| Formula | Symmetry | Case | experiment | Functional | Remark | Result |
|---|---|---|---|---|---|---|
| L12 FePd$_3$ | - | - | saturation moment per atom = 1.1 μB (magnetic induction) | PBEsol | - | magnetic moment 1.1 μB per atom |
| NaMg4LaAs4 | P2/m | - | - | BLYP+D3 | - | V/N 24 A^3/atom |
| stishovite (SiO2) | P42/mnm | +1.2% shear strain between [001] and [100] | - | CHGNet 0.3.0 (machine-learned potential) | - | E$_{strain}$ 0.712 meV/atom; stress in shear 2.295 GPa |
| Cd$_3$HgSe$_2$Te$_2$ | #25 | biaxially strained by -1% in the (001) plane | - | Stillinger-Weber (force field) | - | E$_{strain}$ 1.319 meV/atom; ⟨σ$_∥$⟩ (tension positive) -0.688 GPa |
| NiCo2As2Cl2 | Cm | +1.5% shear strain between [010] and [001] | - | PET-OMat-S (machine-learned potential) | - | E$_{strain}$ 0.289 meV/atom; stress in shear 0.357 GPa |
| ordered Ta$_{0.75}$Nb$_{0.25}$C | #187 | - | - | r²SCAN | - | mass density 10.82 g/cm3; average nearest-neighbour interatomic distance 2.143 Å; a 3.712 Å; unit cell dimension c 8.795 Å; average distance from the C site to its 4 nearest neighbors 2.156 Å |
| NaFeF$_3$ | #63 | spin-unpolarized | - | PW91 | - | calculated band-gap energy 0.5 eV |
| BaSnS$_2$ | #166 | - | - | PBEsol | - | average electron effective mass 0.27 m0 |
| CaH$_2$O$_2$ | - | isolated sheet | - | MS2 | - | calculated smallest direct gap 4.188 eV |
| La4AgCoO8 | Cmmm | - | - | PBE+U | - | a 5.631 Å; b 12.84 Å; unit cell dimension c 5.673 Å |
| ScTeCl | - | sheet, +3.6% uniaxial strain in its plane, at right angles to a shortest lattice vector, other dimensions held | - | HSE06 | - | CBM depth below vacuum 4.5 eV |
| W$_3$GeO$_8$ | #47 | - | - | PET-MAD-S 1.6 (machine-learned potential) | - | V/N 11 A^3/atom |
| CdCoO$_3$ | #123 | P4/mbm before relaxation | - | PBEsol | - | E$_f$ -0.8 eV/atom |
| GeHf2O6 | C222 | +1.5% biaxial strain in the (100) plane | - | PBE | - | V/N 22 A^3/atom |
| MgGeO$_2$ | #99 | - | - | rev-vdW-DF2 | doubtful | harmonic mean of the directional hole effective masses 1.857 m0 |
| hcp Mg | - | under 8 GPa | - | MACE-MPA-0 (machine-learned potential) | - | lowest zone-center optical phonon frequency (negative if imaginary) 139.3 cm^-1 |
| HfMoSe₃Te | P3m1, #156 | - | - | PET-MAD-S 1.6 (machine-learned potential) | doubtful: it includes the strain energy of another functional's geometry | E$_f$ -0.8 eV/atom |
| ZrMoN2 | P-3m1 | P-3m1 order with 25% unlike pairs | - | MS2 | doubtful: it includes the strain energy of another functional's geometry | relative energy E$_{rel}$ (reference: P3m1 ordering) -15.21 meV/atom |
| SiGe5 | I-4m2 | at 3 GPa | - | PET-OMAD-S (machine-learned potential) | without LO-TO splitting | highest-frequency Γ mode without LO–TO splitting 399 cm^-1 |
| Y$_2$InN$_3$ | #164 | - | - | PBE | without LO-TO splitting | highest-frequency Γ mode without LO–TO splitting 548 cm^-1 |
| LiInHf$_2$O$_6$ | #25 | under 12 GPa | - | PET-OMat-S (machine-learned potential) | - | V/N 13 A^3/atom |
| In$_3$Ga$_2$AlN$_6$ | #156 | - | - | PET-OMAD-S (machine-learned potential) | - | lowest zone-center optical phonon frequency (negative if imaginary) 51.40 cm^-1 |
| TeMoN$_3$F$_3$ | #8 | - | - | rev-vdW-DF2 | doubtful | harmonic mean of the directional hole effective masses 0.282 m0 |
| InAlBi2 | P3m1 | - | - | PBE+D3(BJ) | - | elastic tensor component C$_{44}$ 14.50 GPa; polycrystalline Poisson's ratio ν (Hill average) 0.304; polycrystalline longitudinal sound velocity 3.069 km s⁻¹; transverse elastic wave velocity in the polycrystal 1.628 km s⁻¹; elastic Debye temperature θ$_D$ 165.3 K |
| Nb$_3$Hf$_2$C$_2$N$_3$ | #44 | - | - | MACE-MPA-0 (machine-learned potential) | - | V/N 11 A^3/atom |
| SrCuSb | #194 | [0001] axis strained uniaxially by -2% | - | revPBE | - | V/N 27 A^3/atom |
| ordered Sc$_{0.75}$Al$_{0.25}$N | #166 | [11$\bar{2}$0] axis strained uniaxially by -0.5% | - | PET-OMat-S (machine-learned potential) | - | E$_{strain}$ 0.292 meV/atom; uniaxial stress (tension positive) -1.730 GPa |
| CuAu-ordered Ga$_{0.5}$Al$_{0.5}$N | - | - | - | LDA | doubtful: it includes the strain energy of another functional's geometry | relative energy E$_{rel}$ (reference: R3m ordering) -5.533 meV/atom |
| Hf$_2$N$_2$O | #9 | - | - | PBEsol | - | V/N 12 A^3/atom |
| ZnSiN2 | P-6m2 | - | - | rVV10 | - | average DOS within approximately ±0.2 eV of the Fermi level 0.313 states/eV per atom; ⟨v$_F$⟩ 4.203 10⁵ m/s |
| ordered Mg$_{0.5}$Zn$_{0.5}$O | #166 | - | - | r²SCAN | - | average electron effective mass 0.31 m0 |
| ordered Ge$_{0.125}$Si$_{0.875}$ | #35 | under 1.5 GPa | - | Tersoff (force field) | without LO-TO splitting | highest-frequency Γ mode without LO–TO splitting 582 cm^-1 |